{"compound": "rhombohedral scandium indium oxide (ScInO3)", "space_group": "R-3", "method": "r2SCAN", "formation energy from the elements [eV per atom]": -2.8}
{"compound": "cubic CsPbCl3", "method": "r2SCAN+rVV10", "formation energy from the elements [eV per atom]": -1.8}
{"compound": "monoclinic NaAlSi2N4", "space_group": "P21", "method": "r2SCAN", "formation energy from the elements [eV per atom]": -1.2}
{"compound": "Hf5Au4Al", "space_group": "P4/n", "method": "PBE", "formation energy from the elements [eV per atom]": -0.5}
{"compound": "Li4UO5", "space_group": "I4/m", "method": "r2SCAN", "formation energy from the elements [eV per atom]": -2.7, "observed": "formation enthalpy = -2639.4 kJ/mol (298.15 K, solution calorimetry)"}
{"compound": "triclinic lithium iron oxide (Li10Fe9O19)", "space_group": "P-1", "method": "r2SCAN+U", "formation energy from the elements [eV per atom]": -1.9}
{"compound": "trigonal SbTeI", "space_group": "P3m1", "method": "r2SCAN+rVV10", "formation energy from the elements [eV per atom]": -0.3, "observed": "SbTeI (C2/m): formation enthalpy = -55.9 kJ/mol, or -0.193 eV per atom (at 298 K, by electromotive force measurements)"}
{"compound": "trigonal titanium molybdenum chloride (TiMoCl6)", "space_group": "P312", "method": "r2SCAN+U+rVV10", "formation energy from the elements [eV per atom]": -1.6}
{"compound": "hexagonal strontium oxide (SrO)", "space_group": "P63/mmc", "method": "r2SCAN", "formation energy from the elements [eV per atom]": -2.9, "observed": "SrO (Fm-3m): formation enthalpy = -592 kJ/mol (298 K)"}
{"compound": "orthorhombic zirconium zinc nitride (Zr3ZnN)", "space_group": "Cmcm", "method": "r2SCAN", "formation energy from the elements [eV per atom]": -1.0}
{"compound": "hexagonal lutetium platinum phosphide (LuPtP)", "space_group": "P-6m2", "method": "r2SCAN", "formation energy from the elements [eV per atom]": -1.4}
{"compound": "tetragonal Sc2Pt intermetallic", "space_group": "I4/mcm", "method": "PBE", "formation energy from the elements [eV per atom]": -0.8}
{"compound": "hexagonal ReCo2Pd2 intermetallic", "space_group": "P63/mmc", "method": "r2SCAN", "formation energy from the elements [eV per atom]": 0.1}
{"compound": "ZrSnCl6", "space_group": "P-31c", "method": "r2SCAN", "formation energy from the elements [eV per atom]": -1.7}
{"compound": "monoclinic RbSbCl6", "space_group": "C2/c", "method": "PBE", "formation energy from the elements [eV per atom]": -1.1}
{"compound": "trigonal BP", "space_group": "P-3m1", "method": "r2SCAN", "formation energy from the elements [eV per atom]": -0.4, "observed": "BP (cubic, F-43m): formation enthalpy = -27.6 kcal/mol (298 K)"}
{"compound": "monoclinic iron chromium oxide (Fe2Cr3O8)", "space_group": "C2/m", "method": "HSE06", "formation energy from the elements [eV per atom]": -2.0}
{"compound": "rhombohedral lanthanum magnesium arsenide (LaMg3As3)", "space_group": "R-3", "method": "r2SCAN", "formation energy from the elements [eV per atom]": -1.1}
{"compound": "cubic LiHfPtTl intermetallic", "space_group": "F-43m", "method": "r2SCAN+rVV10", "formation energy from the elements [eV per atom]": -0.6}
{"compound": "monoclinic lithium calcium scandium oxide (Li2CaSc2O5)", "space_group": "Cm", "method": "HSE06", "formation energy from the elements [eV per atom]": -3.1}
{"compound": "monoclinic RbCuSb2Te4", "space_group": "P2/m", "method": "r2SCAN+rVV10", "formation energy from the elements [eV per atom]": -0.3}
{"compound": "orthorhombic manganese cobalt boride (MnCoB2)", "space_group": "Pmc21", "method": "r2SCAN", "formation energy from the elements [eV per atom]": -0.3}
{"compound": "tetragonal barium cobalt oxide (Ba3Co2O6)", "space_group": "I4/mmm", "method": "r2SCAN+U", "formation energy from the elements [eV per atom]": -2.2}
{"compound": "Th3Pt3Sb4", "space_group": "I-43d", "method": "r2SCAN", "formation energy from the elements [eV per atom]": -1.3}
{"compound": "tetragonal manganese nickel gallium germanide (Mn2Ni4GaGe)", "space_group": "P4/mmm", "method": "r2SCAN", "formation energy from the elements [eV per atom]": -0.3}
{"compound": "triclinic palladium uranium oxide (PdUO4)", "space_group": "P-1", "system": "ISPIN = 1", "method": "r2SCAN", "formation energy from the elements [eV per atom]": -2.3}
{"compound": "orthorhombic thulium sulfide (Tm2S3)", "space_group": "Fddd", "method": "HSE06", "formation energy from the elements [eV per atom]": -2.3}
{"compound": "Ca2MnAs2", "space_group": "P42/mcm", "method": "r2SCAN", "formation energy from the elements [eV per atom]": -1.1}
{"compound": "KV2H5", "space_group": "C2/m", "method": "r2SCAN", "formation energy from the elements [eV per atom]": -0.2}
{"compound": "tetragonal tantalum iron carbide (Ta3FeC3)", "space_group": "P4/nmm", "method": "r2SCAN", "formation energy from the elements [eV per atom]": -0.6}
{"compound": "B2 LuPd", "method": "PBE", "formation energy from the elements [eV per atom]": -0.9}
{"compound": "CeCr2Si2C", "space_group": "P4/mmm", "method": "r2SCAN", "formation energy from the elements [eV per atom]": -0.4}